First-principles data

Compound; Space group; Case; Functional; Remark; Result; experiment
NaClO4; Cmcm; -; GGA-PBE; -; "crystal density 2.20 g cm⁻³; E_hull (compound itself excluded from the hull) 59 meV per atom; E_coh 3.06 eV atom⁻¹"; density = 2.5357 g/cm³ (orthorhombic), cohesive energy = 2.818 eV per atom
LiMn2FeO4; Pmn21; -; r2SCAN meta-GGA; -; "crystal density 4.14 g cm⁻³; E_hull (compound itself excluded from the hull) 10 meV per atom; E_coh 4.94 eV atom⁻¹"; -
spinel Li2ZnCl4; -; -; r2SCAN meta-GGA; -; partial charge on chlorine from Bader analysis -0.76 e; -
1T-HfS2; P-3m1; -; r2SCAN+rVV10; -; ΔE_f -1.81 eV atom⁻¹; -
CdPt(CN)4; Immm; -; r2SCAN meta-GGA; -; ΔE_f 0.16 eV atom⁻¹; -
MgMnGa; Imma; -; r2SCAN meta-GGA; -; "largest atomic magnetic moment 3.51 μB; saturation magnetic polarisation J_s 0.00 T; magnitude of the spin polarization at the Fermi level 0.0 %; energetic preference for ferromagnetism over the lowest-lying alternative ordering -20 meV per magnetic atom"; -
TaGeAs; P4/nmm; -; r2SCAN meta-GGA; -; bulk modulus K 158 GPa; -
Cs3Cu8Se6; C2/m; -; r2SCAN+rVV10; -; average volume per atom 21.9 Å3/atom; volume = 22.98 Å³/atom (diffraction)
Rb2Tl3Mo2I11; Cm; -; r2SCAN meta-GGA; -; "largest atomic magnetic moment 2.23 μB; saturation magnetic polarisation J_s 0.00 T; energetic preference for ferromagnetism over the lowest-lying alternative ordering -44 meV per magnetic atom"; -
Li3FeSiO5; P1; -; r2SCAN+U; -; calculated band gap 2.27 eV; -
Th3Se4; I-43d; -; r2SCAN meta-GGA; -; ΔE_f -1.79 eV atom⁻¹; -
TlPd3O4; Fm-3m; -; GGA-PBE; -; magnetic moment per atom 0.00 μB/atom; -
Ba2NiRuO6; Fm-3m; -; r2SCAN+U; -; "largest atomic magnetic moment 1.73 μB; saturation magnetic polarisation J_s 0.36 T; magnitude of the spin polarization at the Fermi level 100 %; energetic preference for ferromagnetism over the lowest-lying alternative ordering 17 meV per magnetic atom"; -
ScHf2Nb2N4; R-3m; -; r2SCAN meta-GGA; -; "crystal density 9.71 g cm⁻³; E_coh 7.08 eV atom⁻¹; density of states at the Fermi level 0.39 per eV per atom"; -
ThRh2Ge2; I4/mmm; -; r2SCAN meta-GGA; -; ΔE_f -0.92 eV atom⁻¹; -
AgP2; P2_1/c; -; HSEsol; -; ΔE_f -0.07 eV atom⁻¹; formation enthalpy = -44.8 kJ/mol (298 K, relative to white phosphorus)
YI3; R-3; -; HSE06+D3; -; magnetic moment per atom 0.00 μB/atom; -
KZnAs; P63/mmc; element: K; PBEsol, harmonic; -; "minimum PBEsol ω_opt at Γ (< 0 if imaginary) 46 cm-1; highest zone-centre vibrational frequency in PBEsol neglecting LO–TO splitting 242 cm-1; lowest cell-doubling zone-boundary phonon frequency from PBEsol (imaginary frequencies given as negative) 31 cm-1; largest imaginary phonon frequency from PBEsol (shown as negative, 0 if none) 0 cm-1; maximum lattice vibrational frequency at the PBEsol level 263 cm-1; average phonon frequency (PBEsol) 132 cm-1"; -
NaYS2; R-3m; pH: 7; a Pourbaix diagram (r2SCAN, with tabulated energies of ions and oxides); -; "Pourbaix decomposition energy at pH 7 and 0 V 0.39 eV atom⁻¹; atomic fraction lost to dissolution or gas evolution at pH 7 and 0 V (excluding O and H) 100 %; PBR based on oxygen-containing solid products (pH 7, 0 V) 0.0"; -
TiCr2H6; Immm; -; r2SCAN meta-GGA; -; magnetic moment per atom 0.58 μB/atom; -
LaMn6O12; R-3; -; r2SCAN+U; -; calculated band gap 0.17 eV; -
GdNiGa; P-62m; -; r2SCAN meta-GGA; -; magnetic moment per atom 2.48 μB/atom; -
NaNi3O4; Immm; -; r2SCAN+U; the magnetic order is undecided; "largest atomic magnetic moment 1.67 μB; saturation magnetic polarisation J_s 0.16 T; magnitude of the spin polarization at the Fermi level 100 %; energetic preference for ferromagnetism over the lowest-lying alternative ordering -66 meV per magnetic atom"; -
CsZn2F5; Cc; -; GGA-PBE; -; ΔE_f -2.41 eV atom⁻¹; -